First-principles data

According to GFN1-xTB (tight binding), InGa2P2As (I-4m2, #119) has a V/N of 23.6 Å³ per atom.
According to GFN1-xTB (tight binding), ordered Sn0.25Si0.75 (P-6m2, #187) has a V/N of 24.3 Å³ per atom.
At the HSE level, Ga3Al2P2Sb3 (R3m) (+0.5% biaxial strain in the (0001) plane) shows a V/N of 25.6 Å³ per atom.
According to PET-OMAD-S (machine-learned potential), rhombohedral aluminium carbide (R-3m, #166) (under biaxial strain of -0.75% in the (11-20) plane) has a V/N of 11.4 Å³ per atom. Measurements on unstrained Al4C3 (R-3m) find a volume of 11.42 Å³/atom (diffraction).
At the vdW-DF3-opt1 level, Ca2RuGaN (P4/mmm, #123) shows a V/N of 18.2 Å³ per atom.
At the LDA level, ordered In0.75Al0.25As (Pmm2, #25) shows a V/N of 26.4 Å³ per atom.
At the GGA-PBEsol level, Ti3Co4Zn (R-3m, #166) shows a V/N of 12.2 Å³ per atom.
According to r²SCAN, Mg3Y (Pm-3m, #221) has a V/N of 25.4 Å³ per atom.
According to GGA-PBEsol, CoPd3Si8 (Pm-3m, #221) has a V/N of 14.8 Å³ per atom.
According to MACE-MPA-0 (machine-learned potential), MgPd2Cu (Fm-3m, #225) has a V/N of 14.7 Å³ per atom.
At the rVV10 level, Sc2PN (P4/mmm) (at 1.5 GPa) shows a V/N of 15.3 Å³ per atom.
At the GGA-PBEsol level, HfAgGa2 (P4/mmm, #123) shows a V/N of 16.8 Å³ per atom.
At the r²SCAN level, Ca3CdF8 (Pm-3m, #221) shows a V/N of 13.3 Å³ per atom.
According to r²SCAN+SOC, CrB-type YGe (Cmcm, #63) (-2.4% strain applied along the [100] axis) has a V/N of 22.5 Å³ per atom.
According to HSE06+D3(BJ), Cu2Si2S3O3 (Pmm2, #25) (remark: doubtful) has a V/N of 15.5 Å³ per atom.
According to r²SCAN, Ba2ZrTiN4 (P4mm) has a V/N of 17.1 Å³ per atom.
According to PET-OMat-S (machine-learned potential), BaCaIrAgN (Imma) (-1% biaxial strain in the (001) plane) has a V/N of 22.9 Å³ per atom.
According to GGA-PBEsol, NaLiCoSnO4 (P2/m, #10) has a V/N of 10.8 Å³ per atom.
According to LDA, Sn3TeSe8 (R-3m, #166) has a V/N of 25.5 Å³ per atom.
At the r²SCAN50 level, ZnGa2Se4 (P-42m) shows a V/N of 23.5 Å³ per atom.
According to OFR2, YRhC2 (Amm2, #38) (+1% strain applied along the [010] axis) has a V/N of 13.2 Å³ per atom.
According to SCAN, LiVOsSn (F-43m, #216) has a V/N of 14.5 Å³ per atom.
According to SOGGA11, Cs2CuAuCl6 (I4/mmm, #139) has a V/N of 45.4 Å³ per atom.
According to r²SCAN, MgSc2O (R3m) has a V/N of 17.4 Å³ per atom.
According to r²SCAN, ordered Sn0.5Ge0.5S0.75Se0.25 (Cm, #8) (remark: doubtful: it relaxed to a cell whose proportions differ from the given one's by over 8%) has a V/N of 24.3 Å³ per atom.
According to r²SCAN, ordered In0.75Al0.25P0.75As0.25 (Cm, #8) has a V/N of 24.9 Å³ per atom.
According to SevenNet-0+D3(BJ) (machine-learned potential), YSeCl (F-43m, #216) has a V/N of 24.8 Å³ per atom.
At the PBEsol+D3 level, Ga2SnTe (I-42d, #122) shows a V/N of 28.9 Å³ per atom.
According to HSE06+D3(BJ), V2Te (P4/nmm, #129) has a V/N of 16.4 Å³ per atom.
At the optB86b-vdW level, Ti2WIn (P4/mmm, #123) shows a V/N of 17.3 Å³ per atom.
According to r²SCAN, CsNa2Bi (Pmmn) (at 1.5 GPa) has a V/N of 32.0 Å³ per atom.
According to LDA, GeSi5 (P3m1, #156) has a V/N of 20.1 Å³ per atom.